First-principles data

Formula & Space group & Case & Functional & Remark & Result & lab value \\
\hline
Zr$_{5}$Ru(1 1 0) surface & P4/mmm, no. 123 & 6.9 Å thick layer & GGA-PBEsol & - & work function 3.91 eV & - \\
Hf$_{2}$RuGe$_{2}$ & P4/mbm, no. 127 & neutral Hf antisite on the Ru site (Hf$_{Ru}$), 30-atom supercell, referenced to the pure elements & mBEEF & doubtful: it includes the strain energy of another functional's geometry & defect formation enthalpy ΔH$_{f}$ 1.83 eV & - \\
K$_{2}$MnSe$_{2}$ & Ibam, no. 72 & neutral H in an interstitial position (H$_{i}$), supercell size: 30 atoms & PBE0 & not the ground state & calculated width of the largest electronic gap close to E$_{F}$ 2.761 eV; calculated occupied-unoccupied gap 2.761 eV; net spin magnetization integrated over the cell 29 μ_B; maximum spin magnetic moment on a single atom 4.462 μ_B & - \\
Pt$_{4}$SeS$_{3}$O$_{16}$ & Imm2, no. 44 & - & mBEEF & doubtful: it includes the strain energy of another functional's geometry & ΔE$_{mix}$ vs. Cmcm PtSeO$_{4}$ and Cmcm PtSO$_{4}$ 1.243 meV per atom & - \\
tetragonal copper cadmium germanium selenide & - & Ru on the Cu site (Ru$_{Cu}$), with 10% ruthenium & r²SCAN & - & a-axis length 5.782 angstrom; lattice parameter c 11.15 angstrom; average distance from the dopant site to its 4 nearest neighbors 2.479 angstrom; relative change in volume per atom 0.878 % & - \\
SrRh$_{2}$P$_{2}$ & P3$_{2}$21, no. 154 & neutral native Rh interstitial (Rh$_{i}$), supercell size: 30 atoms & HSE06 & - & calculated occupied-unoccupied gap 0.000 eV & - \\
GaBP$_{2}$ & Pmc2$_{1}$, no. 26 & Hg on the Ga site (Hg$_{Ga}$), 1 of 8 replaced & LDA & - & calculated occupied-unoccupied gap 0.000 eV & - \\
chalcopyrite cadmium tin arsenide & I$\bar{4}$2d, no. 122 & In on the Sn site (In$_{Sn}$), 1 of 8 replaced & r²SCAN & doubtful & energy of substitution 0.11 eV & - \\
Fe$_{6}$Ga$_{2}$B & P31m, no. 157 & Sn on the Ga site (Sn$_{Ga}$), 1 of 6 replaced & PBEsol+DMFT & - & largest screened d-shell local moment in the paramagnetic phase 1.896 μ_B; largest equal-time local magnetic moment of any d shell 2.372 μ_B & - \\
Sr$_{2}$OPo & P4/nmm, no. 129 & - & GGA-PBEsol & - & cell volume per atom 27.3 Å^3/atom & - \\
ordered Cs$_{0.5}$Rb$_{0.5}$BrF & I4mm, no. 107 & - & HSE06 & - & heat of formation -1.87 eV/atom & - \\
Zr$_{8}$N$_{2}$O & C2/m, no. 12 & neutral N vacancy defect (Vac$_{N}$), 33-atom supercell, referenced to the pure elements & HSE06 & doubtful: it includes the strain energy of another functional's geometry & defect formation enthalpy ΔH$_{f}$ 4.39 eV & - \\
La$_{2}$RhSe(11$\bar{2}$0) surface & R$\bar{3}$m, no. 166 & 6.2 Å thick layer & r2SCAN+SOC & doubtful: the average over energy may be far from the value at the Fermi level itself, and can even change the other way & average DOS within approximately ±0.2 eV of the Fermi level 0.744 states/eV per atom & - \\
MgCd3S3Se & Cm & (010) surface, 4.1 Å film & r²SCAN & - & EA 3.57 eV & - \\
NiAu2Zn2 & - & (001) film, about 11 Å thick (on the ordered crystal's own axes) & optB86b-vdW & - & average DOS within approximately ±0.2 eV of the Fermi level 0.449 states/eV per atom & - \\
SrZn$_{2}$F$_{6}$ & P$\bar{3}$1m, no. 162 & - & HISS & doubtful & hole eff. mass (directional harmonic avg.) 4.565 m0 & - \\
SrCuP & P$\bar{6}$m2, no. 187 & neutral P vacancy defect (Vac$_{P}$), supercell size: 24 atoms & GGA-PBEsol & - & average DOS within approximately ±0.4 eV of the Fermi level 0.345 states/eV per atom & - \\
antiperovskite Cu$_{4}$N & - & - & r²SCAN & - & a-axis length 3.826 angstrom; crystal density 7.950 g/cm^3; ⟨d$_{NN}$⟩ 2.072 angstrom; mean Cu–neighbor distance (2 nearest neighbors) 2.111 angstrom & - \\
LaZnAl & P4/nmm, no. 129 & Ga on the Al site (Ga$_{Al}$), 1 of 8 replaced & HSEsol & - & average DOS within approximately ±0.4 eV of the Fermi level 0.599 states/eV per atom & - \\
Sc$_{2}$Fe$_{3}$Al(10$\bar{1}$0) surface & P6$_{3}$/mmc, no. 194 & 12.9 Å thick layer & PET-OMat-S (machine-learned potential) & - & surface energy per unit area 1.82 J/m² & - \\
HfZrCoSi$_{2}$(1 0 0) surface & I$\bar{4}$m2, no. 119 & 5.7 Å thick layer & PET-OMat-S (machine-learned potential) & - & surface energy per unit area 1.67 J/m² & - \\
Ca2LaZn3 & P4/mmm & (101) surface, 10.3 Å film & HSE12s & - & average DOS within approximately ±0.2 eV of the Fermi level 0.754 states/eV per atom & - \\
Y$_{5}$PdAl$_{4}$ & P4/mmm, no. 123 & neutral Y vacancy defect (Vac$_{Y}$) (site 1 of 3), 40-atom supercell, referenced to the pure elements & PET-OMat-S (machine-learned potential) & - & defect formation enthalpy ΔH$_{f}$ 1.26 eV & - \\
fergusonite gadolinium niobate & - & Te on the Nb site (Te$_{Nb}$), 1 of 4 replaced & GGA-PBEsol & - & calculated width of the largest electronic gap close to E$_{F}$ 1.628 eV & undoped GdNbO4 (monoclinic fergusonite, C2/c): band gap 4.93 eV (powder, UV-vis diffuse reflectance) \\